Simulation summary

Sn4SeS3 (space group Pm) / HSE06 hybrid DFT / theoretical band gap: 1.0 eV [lab value: SnS0.75Se0.25 (alloy, orthorhombic, Pnma): smallest direct gap = 1.2 eV (film, UV-Vis transmission)]